First-principles data

Task: estimate the G0W0@r²SCAN result for TlBaF5 in C2/c.
Answer: theoretical direct–fundamental quasiparticle gap difference (G₀W₀, electron–hole interaction neglected) 0.07 eV

In the lab, Ta2Si (I4/mcm) shows a density of 13.54 g/cm³ (tetragonal, theoretical density).
Q: What does DFT-r2SCAN give for ditantalum silicide in No. 140?
A: The density is 13.49 g/cm3, the cohesive energy per atom is 7.47 eV atom⁻¹ and the DOS at the Fermi level is 0.475 per eV per atom.

Q: What does r²SCAN+rVV10 give for TaPd2Se4 in No. 26?
A: The magnetic moment per atom is 0.00 μB per atom.

Q: What does DFT-r2SCAN give for ZrAu2Al2 in I222?
A: The density is 9.83 g/cm3, the energy relative to the most stable decomposition products is 121 meV per atom, the cohesive energy per atom is 4.42 eV atom⁻¹ and the DOS at the Fermi level is 0.43 per eV per atom.

Q: What does DFT-r2SCAN give for Ge3WN4 in No. 173?
A: The formation energy is 0.07 eV atom⁻¹.

Task: estimate the r²SCAN+U result for NiZr2O5 in No. 14.
Answer: formation energy -3.13 eV atom⁻¹

In the lab, AgInS2 (I-42d) shows a volume of 24.16 Å³/atom (diffraction).
Q: What does DFT-r2SCAN give for chalcopyrite silver indium sulfide in No. 122?
A: The average volume per atom is 24.6 A^3/atom.

Q: What does DFT-HSE06 give for Eu(SH)Br in No. 186?
A: The theoretical band gap Eg is 2.81 eV.

Q: What does r²SCAN+rVV10 give for Sr2PbTeSe2 in I4/mmm?
A: The G-modulus is 27 GPa and the Young modulus is 67 GPa.

Task: estimate the DFT-r2SCAN result for PdGa2O3 in No. 166.
Answer: density 6.70 g/cm3, energy relative to the most stable decomposition products 236 meV per atom, cohesive energy per atom 4.55 eV atom⁻¹ and DOS at the Fermi level 0.24 per eV per atom

Q: What does DFT-r2SCAN give for CaReO3 in No. 12 (without spin polarization)?
A: The formation energy is -2.35 eV atom⁻¹.

Q: What does DFT-r2SCAN give for Ca4SnO5 in No. 11?
A: The density is 3.79 g/cm3, the energy relative to the most stable decomposition products is 93 meV per atom and the cohesive energy per atom is 5.37 eV atom⁻¹.

Q: What does DFT-HSE06 give for CsRb3CaCr3Br6Cl6 in No. 1?
A: The theoretical Eg^dir is 2.94 eV.

Q: What does DFT-HSE06 give for CaTcSiO5 in No. 15?
A: The theoretical band gap Eg is 2.88 eV.

Q: What does DFT-r2SCAN give for Al3NbO6 in No. 12?
A: The density is 4.43 g/cm3, the energy relative to the most stable decomposition products is 64 meV per atom and the cohesive energy per atom is 6.49 eV atom⁻¹.

Q: What does r²SCAN+U give for MnGa3O6 in C2/m?
A: The average volume per atom is 10.3 A^3/atom.